Computed values

Heusler YPd2In | PBEsol | shear modulus: 36 GPa | Young's modulus: 98 GPa
MnP (manganese phosphide) (P63/mmc) | r2SCAN | ΔEf: -0.56 eV/atom [measured: MnP (Pnma): formation enthalpy -96.3 kJ/mol (powder)]